Simulation summary

Formula; Space group; System; Method; Computed Eg [eV]; lab value
rock-salt SrTe(110) surface; Fm-3m, #225; 11.9 Å thin film; RPBE; 1.53; bulk SrTe (Fm-3m): smallest direct gap 3.6 eV (optical spectroscopy)
hexagonal CdTe(10-10) surface; -; 11.9 Å thin film; HSE06@PBE; 1.95; CdTe (P63mc): band gap 1.47 eV (film, UV-Vis absorption)
titanium hydride (TiH2); -; thin film exposing the (111) face, approx. thickness 8 Å, I instead of the outermost H; DFT-PBE; 0.00; -
Ga2Al3P2As3; R3m; -; DFT-PBEsol; 1.14; -
Sn2GeSeTe2; P3m1; -; GLLB-SC; 0.65; -
Sn2SiGeO8; Immm, #71; -; DFT-PBE; 1.21; -
Ge2BiSbTe5; Cm, #8; -; PBE+SOC; 0.00; -
cesium potassium manganese hydride (CsKMnH6); F-43m, #216; (110) face, 12.0 Å thin film; DFT-PBE; 2.05; -